DFT (r2SCAN) predicts that Sc6AlInN8 (Cm) has a direction-averaged hole mass mh (harmonic mean) of 0.446 m_0.

revTPSS predicts that Ta(Ti) in TiNiSi2 (P4/mmm) (1 out of 8) (remark: doubtful: it includes the strain energy of another functional's geometry) has a substitution energy of 0.92 eV.

DFT (PBE) gives a (100) slab of nickel monosilicide (Pmmn) (10.4 Å thick film) a vacuum work function of 4.66 eV. In the lab, NiSi (Pnma) shows a work function of 4.84 eV.

DFT (LDA) gives a (10-10) slab of Co2NiSi6 (P-3m1) (9.7 Å thick film) a ⟨dNN⟩ of 2.264 Å, a geometric slab thickness excluding atomic radii of 8.552 Å and a shortest nearest-neighbor distance of 2.235 Å.

DFT (r2SCAN) predicts that CaZn2P2 (P-3m1) has a volume of 19.0 Å3/atom. Experiment gives it a volume of 19.31 Å³/atom (diffraction).

DFT (PBE) gives V substituting for Cr in HfZrCrN3 (P3m1) (1 in 6) a density of electronic states g(E) within roughly 0.4 eV on either side of the Fermi level of 0.318 states/eV per atom, a net spin magnetic moment per cell of 0.064 μB and a largest on-site spin moment of 2.001 μB.

DFT (r2SCAN) gives a (11-20) slab of AlBNAs (R3m) (9.8 Å thick film) (remark: doubtful: it includes the strain energy of another functional's geometry) a surface energy σ of 1.14 J/m2.

RPBE gives In3PAsSb (Imm2) (remark: doubtful: it includes the strain energy of another functional's geometry) a formation enthalpy of -0.17 eV atom⁻¹.

DFT (PBE) gives a neutral O vacancy (site 2 of 4) in HfZr3O8 (P-4m2) (48-atom cell, from the pure elements) (remark: doubtful: it includes the strain energy of another functional's geometry) a formation energy E_f of 5.99 eV.

hybrid DFT (HSE06) predicts that a sheet of 2H-SnS2 (P-3m1) (1 layer) has a theoretical bandgap energy of 2.42 eV. In the lab, SnS2 (P-3m1) shows a band gap of 2.27 eV (monolayer).

DFT (PBE) predicts that a (11-20) slab of ordered Ga0.25In0.75As (R3m) (4.3 Å thick film) has a ⟨dNN⟩ of 2.554 Å, a geometric slab thickness excluding atomic radii of 2.817 Å and a shortest nearest-neighbor distance of 2.431 Å.

DFT (PBE) predicts that a (10-10) slab of cobalt(II) telluride (P63/mmc) (13.3 Å thick film) (remark: doubtful: it includes the strain energy of another functional's geometry) has a surface energy σ of 0.85 J/m2.

DFT (PBE) predicts that Zn(Cd) in Li4PdCdIn2 (R3m) (1 out of 4) has a unit cell dimension a of 4.627 Å, a unit-cell edge length c of 22.79 Å, a ⟨d⟩ from the doped site to its 14 NNs of 3.022 Å and a relative change in mean atomic volume of -1.566 %.

PBE0@PBE predicts that neutral Ga(Al) in YGaAl2N4 (P-42m) (32-atom simulation cell) has a theoretical largest gap near EF of 3.623 eV and a theoretical highest occupied to lowest unoccupied eigenvalue gap of 3.623 eV.

DFT (PBEsol) gives Hg(Cu) (site 1 of 2) in Cu3PTe4 (I-42m) (1 out of 12) a density of electronic states g(E) within roughly 0.4 eV on either side of the Fermi level of 0.305 states/eV per atom.

DFT (r2SCAN) predicts that anatase-type SnO2 (I41/amd) has a single-crystal elastic constant C44 of 40.61 GPa, a VRH Poisson's ratio of 0.349, a longitudinal sound speed in the polycrystalline material of 6.253 km/s, a polycrystalline shear wave velocity of 3.008 km/s and a Debye temperature from elastic constants of 421.8 K. In the lab, SnO2 (P42/mnm) shows a Poisson's ratio of 0.29 (single crystal, Voigt-Reuss-Hill average of ultrasonic elastic constants), a transverse speed of sound of 3.809 km/s (single crystal, Voigt-Reuss-Hill average of ultrasonic elastic constants) and a Debye temperature of 555 K (single crystal, from elastic constants, from ultrasonic elastic constants). In the lab, SnO2 (rutile, P42/mnm) shows a longitudinal speed of sound of 7.02 km/s.

DFT (PBEsol) gives ordered Mg0.75Zn0.25O (Pm-3m) a mean clamped-ion dielectric constant of 3.713, a static refractive index n(0) averaged over directions of 1.927 and a Δn (ne − no) of 0.000.

DFT (PBEsol) predicts that Sb(Ge) in GeSi2N4 (Cc) (1 out of 4) has a largest on-site spin moment of 0.181 μB.

DFT (r2SCAN) predicts that a (11-20) slab of Li2FCl (P3m1) (7.1 Å thick film) has an E_vac − E_CBM of 1.18 eV.

HSE06@PBE gives a (11-20) slab of rosiaite-type calcium metaantimonate (7.9 Å thick film) an E_vac − E_CBM of 5.09 eV.

DFT (PBEsol) gives a (110) slab of Ti2ZnSn (Pmmm) (4.7 Å thick film) a ⟨dNN⟩ of 2.714 Å, a geometric slab thickness excluding atomic radii of 3.514 Å and a shortest nearest-neighbor distance of 2.660 Å.

DFT (PBEsol) gives neutral Ge(Hf) (site 2 of 2) in ordered HfGe0.5Si0.5O4 (I-4) (24-atom cell, chemical potentials of the pure elements) (remark: doubtful) a formation energy E_f of 8.41 eV.

HSE06@PBE predicts that a free-standing 2D crystal of 3R-molybdenum diselenide (R3m) (1-layer) has a theoretical bandgap energy of 1.95 eV. As measured, MoSe2 (3-layer polytype, R3m) has an optical gap of 1.51 eV (nanostructure, 2 layers, photoluminescence).

DFT (LDA) predicts that a (100) slab of Si3GeSn2 (Imm2) (hydrogen-terminated film, 8.2 Å thick) has an ionization potential of 4.40 eV.

DFT (PBEsol) gives a (11-20) slab of La3YO6 (P3m1) (7.7 Å thick film) an ionization potential of 4.13 eV.

PBE+D3(BJ) predicts that a sheet of Hf2VSe6 (C2/m) (1 layer) has a vacuum work function of 5.43 eV.

DFT (PBE) gives a (10-10) slab of Ga3ScAl2N6 (P31m) (4.8 Å thick film) an E_vac − E_CBM of 3.86 eV.

DFT (PBE) predicts that Mn2FeGe (Ama2) has a volume of 12.0 Å3/atom.

HSE06@PBE gives a free-standing 2D crystal of AsSbSeTe2 (R3m) (number of layers: 3) a theoretical direct band gap of 0.660 eV.

DFT (PBE) predicts that a (100) slab of strontium bromide (Pnma) (17.3 Å thick film) has an ionization potential of 6.78 eV.

DFT (PBEsol) gives CoPdNi (P3m1) a magnetic moment of 0.93 μ_B/atom.

HSE06@PBE predicts that the (11-20) surface of Li2TaNbO6 (R-3) (5.2 Å film) (remark: doubtful: the cells may differ in a second way, such as a distortion that only some of them made, so their differences needn't come from the stated change) has an ionization potential of 7.85 eV.